Simulation summary

When an ultrathin sheet of PbSnSe$_2$ (constrained to the SnHgSe$_2$ lattice) is calculated with HSE06@PBE (remark: doubtful), the conduction band minimum below the vacuum level is 4.90 eV.
When B$_2$SbAs (space group Cm) (+2% [100] uniaxial strain) is calculated with PBEsol, the hole effective mass (harmonic mean over directions) is 0.292 m_0, the E$_{strained}$ − E$_{unstrained}$ is 4.605 meV per atom and the uniaxial stress (+ tensile, − compressive) is 4.693 GPa.
When MoRu$_3$N$_2$ (space group P3m1) is calculated with r2SCAN, the density of states within about 0.2 eV of the Fermi energy is 0.732 states/eV per atom.
We ran evGW0@r2SCAN on InAl3BAs5 (space group Cm) and found that its theoretical bandgap is 1.47 eV.
We ran HSE06 on SnLa$_2$SrO$_6$ (space group R3) (+2% biaxial strain parallel to (0001), zero out-of-plane strain) (remark: doubtful) and found that its hole effective mass (harmonic mean over directions) is 1.735 m_0.
We ran mTASK on Ga$_2$MgSSe$_3$ (space group P1) and found that its theoretical bandgap is 3.90 eV.
When In5Te6 (space group C2/m) is calculated with PBEsol, the B$_0$ is 40 GPa.
We ran HSE06 on BaSnO3 (space group P21/m) and found that its cell volume per atom is 21.2 Å3/atom. In the lab, BaSnO3 (Pm-3m) shows a volume of 13.87 Å³/atom (diffraction).
We ran r2SCAN on wurtzstannite ZnCu$_2$SiSe$_4$ (external pressure of 1.5 GPa) and found that its longest Zn–X distance (X = first-shell neighbor) is 2.477 Å and its volume change is -2.013 %.
We ran PBEsol on CuAg$_3$Co$_3$Ir (space group P-4m2) (remark: doubtful) and found that its magnetocrystalline anisotropy energy (positive for an easy axis) is 0.073 meV per atom.
We ran PBEsol on Al$_2$Ru (space group Cmcm) and found that its formation energy is -0.61 eV per atom.
We ran PET-MAD-S 1.6+D3(BJ) (machine-learned potential) on demicheleite-(Cl) (BiSCl) (space group Pnma) and found that its cell volume per atom is 25.8 Å3/atom. Experimentally, it has a volume of 25.79 Å³/atom (diffraction).